DFT results

compound & symmetry & system & experiment & functional & remark & result \\
\hline
CuMg2V2O8 & P21/c & - & - & r2SCAN+U & without LO-TO splitting & highest phonon wavenumber at q = 0 (without LO–TO splitting) 933 1/cm \\
Ba2NiReO6 & Fm-3m & - & - & r2SCAN, with independent particles & - & k$_{film}$(193 nm) 0.57; 193 nm refractive index (RI) of the film 1.98; layer thickness d (OD = 3, λ = 193 nm) 185 nm \\
Ga2S3 & P-3m1 & - & Ga2S3 (Cc): formation enthalpy = -122.8 kcal/mol (298 K) & HSE06+D3 & - & ΔH$_f$ -0.69 eV/atom \\
Ti$_4$NbC$_4$ (titanium niobium carbide) & I4/m, No. 87 & - & - & phonons alone in r2SCAN, at 300 K & - & electron mean free path λ at 300 K (r2SCAN) 5.0 nm \\
lanthanum oxybromide & P4/nmm, No. 129 & - & - & Boltzmann equation in r2SCAN & - & wave-like tunneling fraction of the lattice thermal conductivity at 300 K from the Boltzmann transport equation with r2SCAN 2.62 %; κ$_{lat}$ anisotropy (most conductive over least conductive direction) at T = 300 K in r2SCAN with a dispersion correction 3.66; vdW-corrected r2SCAN phonon thermal conductivity κ$_{ph}$ in the direction of poorest heat conduction at 300 K 1.81 W/(m K); mean relative phonon linewidth at 300 K (dispersion-corrected r2SCAN) 1.94 %; r2SCAN orientation-averaged lattice thermal conductivity κ$_{lat}$ at T = 300 K (dispersion included for layered and chain crystals) 5.02 W/(m K) \\
zinc silicate-IV & - & - & - & r2SCANh & - & high-frequency dielectric constant ε$_∞$ 3.07; min. optical phonon freq. (Γ point) 59 1/cm; highest Γ-point phonon frequency including LO–TO splitting 1021 1/cm \\
V-Fe-Co-Ga compound VFeCo$_4$Ga$_2$ & P4/mmm, No. 123 & double counting: fixed, bands: r2scan, kelvin: 600 & - & r2SCAN+DMFT at 600 K with a fixed double counting, paramagnetic, with an assumed rate for phonons & - & ρ(T = 600 K) calculated within DMFT 169 μΩ cm; DFT+DMFT thermopower S(600 K) -31.3 μV K⁻¹ \\
ordered Ge$_{0.125}$Si$_{0.875}$ & P-43m, No. 215 & - & - & an independent-particle absorption spectrum (r2SCAN, shifted to G0W0's gap) & 1.92 eV above the gap & photon energy at which the absorption coefficient reaches 1 μm⁻¹ 3.04 eV \\
CsMgSbTe$_3$ & Cmc2$_1$, No. 36 & (010) surface & - & r2SCAN+rVV10 & - & ionization potential 2.79 eV \\
(103) NdFe2Ge2 surface & I4/mmm, tetragonal & - & - & r²SCAN & - & surface energy per unit area 1.18 J m⁻² \\
Sr$_7$Pb$_3$N$_2$ (strontium lead nitride) & Cmmm, No. 65 & - & - & Boltzmann equation in the hybrid HSE06 & - & HSE06 BTE fraction of phonon thermal conductivity arising from intermode tunneling at 300 K 10.38 %; mean frequency-normalised phonon linewidth at 300 K from HSE06 Boltzmann transport 3.10 % \\
Fe-Co compound Fe$_5$Co & Cmmm, No. 65 & - & - & r²SCAN & - & mass per unit volume 8.10 g/cm^3; energy relative to competing phases 5 meV per atom; atomization energy per atom 4.76 eV/atom; D(E$_F$) 0.54 per eV per atom \\
CaCuInTe$_3$ (calcium copper indium telluride) & P1, No. 1 & - & - & r2SCAN+rVV10 & - & volume 30.2 Å³ per atom \\
gallium phosphide & - & - & band gap = 2.26 eV (zinc blende, indirect) & DD-RSH-CAM with spin-orbit coupling & - & calculated E$_{gap}$ 2.29 eV \\
sodium orthovanadate & I-42m, No. 121 & - & Na3VO4 (cubic): density = 2.722 g/cm³ & r²SCAN & - & mass per unit volume 2.61 g/cm^3; energy relative to competing phases 22 meV per atom; atomization energy per atom 4.73 eV/atom \\
ordered Hg$_{0.5}$Zn$_{0.5}$Te$_{0.5}$S$_{0.5}$ & R3m, No. 160 & - & - & r²SCAN & - & total magnetic moment per atom 0.00 μB/atom \\
Li2GeO3 & Cmc21 & - & - & Boltzmann equation in r2SCAN & - & wave-like tunneling fraction of the lattice thermal conductivity at 300 K from the Boltzmann transport equation with r2SCAN 2.65 %; ratio of κ$_L$ in the most conductive direction to that in the least conductive at 300 K (Boltzmann transport, r²SCAN) 1.74; smallest principal value of the lattice thermal conductivity tensor at 300 K from the Boltzmann transport equation with r²SCAN 9.86 W/(m K); mean fractional phonon linewidth at T = 300 K from r²SCAN Boltzmann transport calculations 1.45 %; avg. lattice thermal conductivity (LTC) at 300 K with the r2SCAN meta-GGA 13.0 W/(m K) \\
Na2HgO2 & I4/mmm & (110) surface & - & r2SCAN+rVV10 & - & surface energy per unit area 0.43 J m⁻² \\
ZrSnTe$_4$ (zirconium tin telluride) & Cmc2$_1$, No. 36 & - & - & r²SCAN & - & ΔH$_f$ -0.64 eV/atom \\
Rb$_2$Sb$_3$Te$_6$ & C2/m, No. 12 & (131) surface & - & r2SCAN+rVV10 & - & surface energy per unit area 0.26 J m⁻² \\
Cu$_2$ZnSiSe$_2$S$_2$ & C2, No. 5 & (101) surface & - & r²SCAN & - & surface energy per unit area 0.50 J m⁻² \\
VMo$_4$Si$_3$ (vanadium molybdenum silicide) & I4/mcm, No. 140 & (301) surface & - & r²SCAN & - & work function Φ 4.42 eV \\
BaPdAs (barium palladium arsenide) & P-6m2, No. 187 & - & - & r²SCAN & - & volume 26.2 Å³ per atom \\
ZnFeGaO$_4$ (zinc iron gallium oxide) & Imma, No. 74 & - & - & r²SCAN & - & max. atomic moment 3.93 Bohr magnetons; magnetization 0.00 T; magnetic energy difference ΔE = E$_{other}$ − E$_{FM}$ (lowest-energy other order) -20 meV per magnetic atom \\
Y$_8$InSe$_4$ (yttrium indium selenide) & I4/m, No. 87 & - & - & r²SCAN & - & volume 27.5 Å³ per atom \\
orthorhombic PdS2 & Pbca & - & volume = 18.99 Å³/atom (diffraction) & r2SCAN+rVV10 & - & volume 19.1 Å³ per atom \\
ordered KAlTe$_{1.5}$S$_{0.5}$ & C2, No. 5 & - & - & r2SCAN+rVV10 & - & mass per unit volume 3.48 g/cm^3; energy relative to competing phases 58 meV per atom; atomization energy per atom 3.52 eV/atom \\
ScZr$_2$N$_3$ (scandium zirconium nitride) & Immm, No. 71 & - & - & PBEsol with the coupling to phonons & - & Sommerfeld constant γ 5.25 mJ/(mol K²) \\
ordered SiTe$_{0.875}$Se$_{0.125}$ & R3m, No. 160 & - & - & HSE & - & calculated band-gap energy (incl. SOC) 0.00 eV \\
GaGeO3 & P-31m & - & - & evGW0 from r2SCAN & - & lowest direct quasiparticle bandgap at the evGW₀ level 5.01 eV \\
La3Si & Pnma & - & - & r²SCAN & the magnetic order is undecided & max. atomic moment 0.15 Bohr magnetons; magnetization 0.09 T; abs(P(E$_F$)) 9 %; magnetic energy difference ΔE = E$_{other}$ − E$_{FM}$ (lowest-energy other order) 0.0 meV per magnetic atom \\
ordered In$_{0.5}$Ga$_{0.5}$N & Pmc2$_1$, No. 26 & - & In0.5Ga0.5N (alloy, wurtzite, P63mc): band gap = 1.75 eV (film, 295 K, optical absorption) & HSE & - & calculated minimum vertical gap between the valence and conduction bands 1.63 eV; calculated band-gap energy (incl. SOC) 1.63 eV; mass per unit volume 6.64 g/cm^3; energy relative to competing phases 70 meV per atom \\